## In$_{2}$AlGaSe$_{6}$ (R3m, rhombohedral), (2+2) SL
LDA results
remark: doubtful: it includes the strain energy of another functional's geometry
energy of formation: -0.60 eV per atom

## Nb<sub>4</sub>ScZrHf<sub>2</sub> (#35), 1 + 1 superlattice
optB86b-vdW results
density of states within about 0.4 eV of the Fermi level: 1.499 states/eV per atom

## 3R-MoSe2 (R3m)
rev-vdW-DF2 results
energy of formation: -0.68 eV per atom
experiment: MoSe2 (P63/mmc): formation enthalpy = -234.4 kJ/mol (298 K, fluorine combustion calorimetry)

## GaSe, sheet, two layers, parallel, Se over Se
PBEsol+D3(BJ) results
electron affinity: 3.82 eV

## Bi<sub>2</sub>SnAl<sub>2</sub> (#139)
LDA results
density of states within about 0.4 eV of the Fermi level: 0.545 states/eV per atom

## AgAuIn4 (P-3m1), 2 + 2 superlattice
SOGGA results
calculated band gap: 0.00 eV

## AgO (#12)
PBEsol+D3 results
density of states within about 0.4 eV of the Fermi level: 0.399 states/eV per atom

## Ti<sub>4</sub>GeBCP (#156), 1 + 1 superlattice
PET-OMat-S (machine-learned potential) results
shear modulus (Hill average): 96.83 GPa
Young's modulus (Hill average): 239.0 GPa
highest zone-centre vibration of the computed cell: 606.6 cm⁻¹
Poisson's ratio (Hill average): 0.234
longitudinal speed of sound in a polycrystal: 7.553 km/s
transverse speed of sound in a polycrystal: 4.449 km/s

## Sn<sub>4</sub>CuNi (#123)
MACE-MPA-0 (machine-learned potential) results
elastic constant C44: 7.71 GPa
highest zone-centre vibration of the computed cell: 152.7 cm⁻¹
Poisson's ratio (Hill average): 0.397
longitudinal speed of sound in a polycrystal: 3.459 km/s
transverse speed of sound in a polycrystal: 1.431 km/s
elastic Debye temperature: 171.6 K

## Zn<sub>2</sub>FeMnZr<sub>4</sub> (#123), 1 + 1 superlattice
r2SCAN results
density: 7.331 g/cm³
mean distance to the nearest neighbour: 2.787 Å
lattice constant a: 4.558 Å
lattice constant c: 6.611 Å
mean distance from Fe to its 8 nearest neighbours: 2.758 Å
mean distance from Mn to its 8 nearest neighbours: 2.758 Å

## 211 MAX phase AlV<sub>2</sub>C
BEEF-vdW results
calculated band gap: 0.00 eV
experiment: band gap = 0 eV (MAX phase, a metal, no gap)

## CsSbS<sub>2</sub> (#160)
HSE06 results
mean electron mass: 0.24 electron masses

## Bi<sub>2</sub>O<sub>3</sub> (#164)
PBEsol results
volume: 15.2 Å³ per atom
experiment: Bi2O3 (P-421c): volume = 16.88 Å³/atom (diffraction)

## Zr$_{2}$Pd$_{4}$ZnGa (P$\bar{3}$m1), (1+1) SL
SCAN results
remark: doubtful: it includes the strain energy of another functional's geometry
energy of formation: -0.80 eV per atom

## Zn<sub>2</sub>RhMn (#123)
PBEsol results
elastic constant C11: 198.2 GPa
elastic constant C12: 130.9 GPa
elastic constant C13: 136.8 GPa
elastic constant C33: 169.2 GPa
elastic constant C44: 99.67 GPa
highest zone-centre vibration of the computed cell: 253.8 cm⁻¹

## BiTaZr<sub>2</sub> (#123)
r2SCAN results
energy of formation: -0.18 eV per atom